Q: What does DFT (LDA) give for Zn2Ga2Te5 (space group P-3m1)?
A: The mean atomic volume is 24 Å³/atom.

Q: What does DFT (r2SCAN) give for Li<sub>3</sub>SrGaTe<sub>4</sub> (space group P-43m)?
A: The mean atomic volume is 32 Å³/atom.

Q: What does DFT (PBE) give for B<sub>3</sub>Al<sub>2</sub>Sb<sub>5</sub> (space group C2)?
A: The mean atomic volume is 23 Å³/atom.

Q: What does DFT (PBE) give for Pd<sub>6</sub>GeSi<sub>2</sub> (space group P-6)?
A: The mean atomic volume is 15 Å³/atom.

Task: estimate the PET-MAD-S 1.6 (machine-learned potential) result for SnSi<sub>3</sub>C<sub>4</sub> (space group P-43m) (uniaxially strained by -0.5% along [111]).
Answer: mean atomic volume 12 Å³/atom

Q: What does Tersoff (force field) give for SiGe<sub>7</sub> (space group Cm) (at p = 4 GPa)?
A: The mean atomic volume is 21 Å³/atom.

Task: estimate the DFT (PBE) result for Pb<sub>2</sub>HfSnO<sub>6</sub> (space group Pmm2) ((010) biaxial strain, ε = +1%).
Answer: mean atomic volume 15 Å³/atom

Experiment gives Na2O (Fm-3m) a volume of 14.25 Å³/atom (diffraction).
Q: What does MACE-MPA-0 (machine-learned potential) give for Na<sub>2</sub>O (space group Pn-3m)?
A: The mean atomic volume is 21 Å³/atom.

Q: What does DFT (PBE) give for MgCd<sub>3</sub>S<sub>4</sub> (space group P3m1)?
A: The mean atomic volume is 25 Å³/atom.

Task: estimate the DFT (PBE) result for RuCoSi<sub>4</sub> (space group P4/mmm).
Answer: mean atomic volume 14 Å³/atom

Q: What does DFT (PBE) give for Ti<sub>3</sub>Nb<sub>2</sub>N<sub>5</sub> (space group R-3m) ((10-10) biaxial strain, ε = -2.4%)?
A: The mean atomic volume is 10 Å³/atom.

When BaFCl (P4/nmm) is measured, the volume is 23.56 Å³/atom (diffraction).
Q: What does SevenNet-l3i5 (machine-learned potential) give for BaFCl (space group P4/nmm)?
A: The mean atomic volume is 24 Å³/atom.

Q: What does DFT (LDA) give for LaPbAlTiO<sub>6</sub> (space group F-43m)?
A: The mean atomic volume is 11 Å³/atom.

Q: What does DFT (r2SCAN) give for RbKH4N2 (space group Pm) (-1.5% uniaxial strain along [100])?
A: The mean atomic volume is 14 Å³/atom.

Q: What does SevenNet-0 (machine-learned potential) give for TiTaO4 (space group Cmmm) (-1% biaxial strain in the (100) plane)?
A: The mean atomic volume is 11 Å³/atom.

Q: What does DFT (PBE) give for Cd<sub>2</sub>HgS<sub>3</sub> (space group Imm2)?
A: The mean atomic volume is 27 Å³/atom.

Task: estimate the DFT (LDA) result for B<sub>2</sub>NP (space group P-6m2).
Answer: mean atomic volume 12 Å³/atom

Task: estimate the DFT (PBE) result for GeC<sub>7</sub> (space group P-43m).
Answer: mean atomic volume 7 Å³/atom

Experiment gives CdS (F-43m) a volume of 24.81 Å³/atom (diffraction).
Q: What does vdW-DF-cx give for CdS (space group P63mc)?
A: The mean atomic volume is 25 Å³/atom.

Measurements on NaPb (I41/acd) find a volume of 31.04 Å³/atom (diffraction).
Q: What does DFT (r2SCAN) give for NaPb (space group P4/mmm)?
A: The mean atomic volume is 28 Å³/atom.

Q: What does r2SCAN+D3(BJ) give for CdCl2-type CdBr<sub>2</sub>?
A: The mean atomic volume is 29 Å³/atom.

Q: What does r2SCAN+rVV10 give for delafossite AuAlO<sub>2</sub> (space group R-3m)?
A: The mean atomic volume is 11 Å³/atom.

Experiment gives PtZn (P4/mmm) at ambient pressure a volume of 14.40 Å³/atom (diffraction).
Task: estimate the DFT (PBE) result for L10 PtZn (space group P4/mmm) (at 12 GPa).
Answer: mean atomic volume 14 Å³/atom

Task: estimate the vdW-DF-cx result for Ga<sub>2</sub>ScN<sub>3</sub> (space group P3m1).
Answer: mean atomic volume 13 Å³/atom

Q: What does DFT (PBEsol) give for RuNiCo<sub>2</sub> (space group P4/mmm)?
A: The mean atomic volume is 11 Å³/atom.

When NaPF6 (Fm-3m) is measured, the volume is 13.79 Å³/atom (diffraction).
Task: estimate the SevenNet-0 (machine-learned potential) result for NaPF<sub>6</sub> (space group R-3).
Answer: mean atomic volume 14 Å³/atom

Q: What does GFN1-xTB (tight binding) give for PbGeSi<sub>4</sub>N<sub>8</sub> (space group Pm)?
A: The mean atomic volume is 13 Å³/atom.

Q: What does DFT (PBEsol) give for Ga<sub>3</sub>Al<sub>2</sub>NSb<sub>4</sub> (space group Imm2)?
A: The mean atomic volume is 24 Å³/atom.

Q: What does GFN1-xTB (tight binding) give for W<sub>3</sub>MoSe<sub>8</sub> (space group P-6m2)?
A: The mean atomic volume is 19 Å³/atom.

Q: What does DFT (PBEsol) give for Co4TiGe (space group P-6m2)?
A: The mean atomic volume is 11 Å³/atom.

Task: estimate the rVV10 result for MnSbS3 (space group R-3) (-0.8% biaxial strain in the (0001) plane).
Answer: mean atomic volume 21 Å³/atom

Task: estimate the DFT (PBE) result for SnHfGe<sub>2</sub> (space group R3m).
Answer: mean atomic volume 30 Å³/atom